Within MS0, MgPd₂ [No. 227] (remark: doubtful) is found to have a density of electronic states g(E) within roughly 0.2 eV on either side of the Fermi level of 0.537 states/eV per atom.

Experimentally, ScFeO3 (R3c) has an ordered moment of 3.71 μB (for Fe, 5 K, neutron powder diffraction). Within PBEsol, ScFeO₃ [No. 38] (remark: not the ground state) is found to have a density of electronic states g(E) within roughly 0.2 eV on either side of the Fermi level of 0.386 states/eV per atom, a spin polarization near EF of -39.87 % and a maximum atom-resolved spin moment of 3.291 μ_B.

Within r2SCAN, BaCuGe₃ [No. 42] is found to have a lattice parameter c of 10.20 Å, a ρ of 6.563 g cm⁻³, an avg. NN distance rNN of 2.709 Å and a mean Cu–neighbor distance (5 nearest neighbors) of 2.535 Å.

Within SevenNet-l3i5 (machine-learned potential), KAgTe [No. 189] is found to have an E_f of -0.6 eV/atom.

LuCoIrGe₂ [No. 119] was studied in vdW-DF2, where its softest optical mode frequency at q = 0 (negative if unstable) equals 73.50 1/cm.

Zn₆S₂Se₃Te [No. 156] was studied in PBEsol, where its bulk modulus B equals 65 GPa.

Hf₃MoCN₃ [No. 38] was studied in r²SCAN+D3(BJ)-ATM, where its density of electronic states g(E) within roughly 0.2 eV on either side of the Fermi level equals 0.300 states/eV per atom.

Within SevenNet-0 (machine-learned potential), KAlS2 [Ama2] is found to have a maximum zone-centre vibrational frequency of the computational cell of 488.8 1/cm.

Within EAM (force field), MoCoPt2 [Cmcm] is found to have a volume per atom of 14 Å^3/atom.

Within PBEsol, Cs₂CaCd₂Te₄ [No. 12] is found to have a softest optical mode frequency at q = 0 (negative if unstable) of 39.33 1/cm, a mean clamped-ion dielectric constant of 6.212 and an orientationally averaged refractive index in the long-wavelength limit of 2.492.

Within HSE06, Ti₂VSn [No. 123] is found to have a density of electronic states g(E) within roughly 0.2 eV on either side of the Fermi level of 0.498 states/eV per atom, an average Fermi velocity of 4.393 10⁵ m/s, a polycrystalline shear modulus in the Voigt-Reuss-Hill approximation of 57.04 GPa, an E_VRH of 150.5 GPa, an elastic constant C11 of 203.1 GPa and an elastic constant C12 of 116.2 GPa.

Within PBEsol, YbPd₂Si₂ [No. 139] is found to have an E_f of -0.9 eV/atom.

Within WC, VRu2 [Immm] (on the lattice of VNi2) is found to have a density of electronic states g(E) within roughly 0.2 eV on either side of the Fermi level of 1.105 states/eV per atom and an average Fermi velocity of 4.315 10⁵ m/s.

Co₃NiTe₈ [No. 148] was studied in r2SCAN, where its ρ equals 8.286 g cm⁻³, its avg. NN distance rNN equals 2.590 Å, its cell length a equals 8.949 Å, its lattice parameter c equals 10.89 Å, its mean Ni–neighbor distance (6 nearest neighbors) equals 2.642 Å and its mean Co–neighbor distance (6 nearest neighbors) equals 2.589 Å.

LuSi₂TaO₈ [No. 82] (on the lattice of LaSi2TaO8) was studied in HSE06+BSE (remark: doubtful), where its Eb (lowest direct exciton) equals 0.912 eV, its lowest optically allowed excitonic transition energy equals 4.097 eV and its refractive index at 589 nm including excitonic effects equals 2.166.

Within PBEsol, Li₂BeSi [No. 216] is found to have a softest optical mode frequency at q = 0 (negative if unstable) of 340.1 1/cm and a birefringence (ne − no) of 0.000.

BaAu₂Ga₂ [No. 139] (+1.5% uniaxial strain along [001]) was studied in HSE06, where its softest optical mode frequency at q = 0 (negative if unstable) equals 54.86 1/cm.

TiZnAl [No. 187] (on the lattice of TiZnGa) was studied in HSEsol, where its density of electronic states g(E) within roughly 0.2 eV on either side of the Fermi level equals 0.302 states/eV per atom and its average Fermi velocity equals 4.978 10⁵ m/s.

Within r2SCAN, CaBr3 [P-1] is found to have a volume per atom of 33 Å^3/atom.

ZrTiSi2 [Amm2] was studied in r2SCAN, where its electron-phonon resistivity at 300 K equals 16 μΩ·cm.

Within r²SCAN+SOC, HfNb₂Au [No. 123] is found to have a calculated bandgap energy of 0.0 eV.

Within AM05, InNbF₆ [No. 225] is found to have a calculated minimum direct energy gap of 3.104 eV.

Within LDA, RbSnBr₃ [No. 167] is found to have a maximum zone-centre vibrational frequency of the computational cell of 162.7 1/cm.

TiRu₃ [No. 221] was studied in HSE06, where its calculated bandgap energy equals 0.0 eV.

Measurements on Ni3Sn (Pm-3m) find a volume of 13.03 Å³/atom (diffraction). L12 Ni₃Sn [No. 221] was studied in SOGGA11, where its volume per atom equals 14 Å^3/atom.

Within HSE06, LaIrZn [No. 187] (+2.4% uniaxial strain along [1-100]) is found to have a volume per atom of 22 Å^3/atom.

Within PBEsol, Ba₃PtAu₂Sb₃ [No. 155] is found to have a softest optical mode frequency at q = 0 (negative if unstable) of 42.55 1/cm.

SrAg₃Ga₂ [No. 191] was studied in optB86b-vdW, where its volume per atom equals 21 Å^3/atom.

Within HSE03, rock-salt TiC [Fm-3m] (+1.5% uniaxial strain along [001]) is found to have a softest optical mode frequency at q = 0 (negative if unstable) of 492.0 1/cm.

V₃Pt₅ [No. 38] was studied in r²SCAN+D3(BJ), where its calculated bandgap energy equals 0.0 eV.

MAX-phase Ti₂CGe (+0.5% biaxial strain in the (10-10) plane) was studied in HSE06, where its volume per atom equals 13 Å^3/atom.

Ba2Au4ZnGaIn2 [C222] was studied in PBEsol, where its E_f equals -0.5 eV/atom.